ordered Si0.5Sn0.5 (space group Pmma, orthorhombic), [010] axis strained uniaxially by -3% | GFN1-xTB (tight binding) | lowest optical phonon at the zone centre (negative if imaginary) 10.17 cm⁻¹
C1 N1 Nb1 Ti1 (space group Cm, monoclinic), -1.5% (001) biaxial strain | DFT (PBE) | density of states within about 0.4 eV of the Fermi level 0.334 states/eV per atom
bismuth(III) telluride (space group R-3m, rhombohedral), biaxially strained by -2.25% in the (0001) plane, cell otherwise fixed | DFT (PBEsol) (remark: doubtful: the gap is so narrow that the bands may be inverted) | electron effective mass 0.07 electron masses; vs experiment: unstrained Bi2Te3 (tetradymite, R-3m): electron mass = 0.58 m_e (density-of-states)
K1 S2 Sb1 (space group R-3m, rhombohedral) | DFT (PBE) | volume 27 Å³ per atom
Sn3ZnS2Se2 (space group I4/mmm) | DFT (PBE) | volume 24 Å³ per atom
wurtzite Si0.5Ge0.5 (space group P63mc, hexagonal), [0001] axis strained uniaxially by -2.4% | DFT-LDA (remark: without LO-TO splitting) | highest zone-center phonon 426 cm⁻¹; vs experiment: Si0.5Ge0.5 (diamond-type random alloy, Fd-3m): highest zone-centre phonon = 490 cm⁻¹ (film, 300 K, Raman scattering)
Ga3AlO6 (space group R3) | PET-OMat-S (machine-learned potential) | volume 10 Å³ per atom
Ga2 In1 O6 Sc1 (space group R3, rhombohedral), -0.75% (0001) biaxial strain | PBE0 | theoretical smallest direct gap 5.474 eV
niobium monoarsenide (space group I41md, tetragonal) | DFT (PBEsol) | volume 17 Å³ per atom; vs experiment: volume = 17.39 Å³/atom (diffraction)
Hg1 S2 Se2 Zn3 (space group Cm, monoclinic) | Stillinger-Weber (force field) | shear modulus (Hill average) 31.06 GPa | Young's modulus (Hill average) 82.27 GPa | Poisson's ratio (Hill average) 0.325 | longitudinal speed of sound in a polycrystal 4.589 km/s | transverse speed of sound in a polycrystal 2.339 km/s | elastic Debye temperature 275.9 K
Heusler Ru2HfSn | MACE-MPA-0 (machine-learned potential) | bulk modulus 221 GPa
K2 Nb1 O6 Sb1 (space group Fm-3m, cubic) | MACE-MPA-0 (machine-learned potential) | shear modulus (Hill average) 108.7 GPa | Young's modulus (Hill average) 262.4 GPa | elastic constant C11 327.1 GPa | elastic constant C12 59.78 GPa | elastic constant C44 94.68 GPa | Poisson's ratio (Hill average) 0.206
Bi2 Sb2 Sn1 Te7 (space group P-3m1, trigonal), external pressure of 0.5 GPa | PBE+D3(BJ) | lattice constant a 4.337 Å | lattice constant c 23.49 Å | density 7.263 g/cm³ | mean distance to the nearest neighbour 3.067 Å | shortest distance from Te to its first shell of neighbours 3.016 Å | longest distance from Te to its first shell of neighbours 3.238 Å
ordered PtGe0.25Si0.75 (space group Pm, monoclinic) | CHGNet 0.3.0 (machine-learned potential) (remark: doubtful: it relaxed to a cell whose proportions differ from the given one's by over 8%) | volume 16 Å³ per atom
N6 Nb3 Ta2 Ti1 (space group P3m1, trigonal), +0.8% (0001) biaxial strain | DFT (PBEsol) | density of states within about 0.4 eV of the Fermi level 0.308 states/eV per atom | energy relative to the unstrained cell 3.028 meV/atom | mean in-plane stress, positive in tension 5.949 GPa
Cd1 Mg1 O3 Zn1 (space group P3m1, trigonal) | r2SCAN meta-GGA | formation energy -1.9 eV per atom